First-principles data

Experimentally, unstrained VO2 (P42/mnm) has a volume of 9.77 Å³/atom (diffraction). r2SCAN gives rutile VO2 (space group P42/mnm) (+1.5% uniaxial strain along [110]) an atomic volume of 9.9 Å³/atom.

PET-OMat-S (machine-learned potential) predicts that ScInGe (space group Cmcm) has an atomic volume of 21.1 Å³/atom.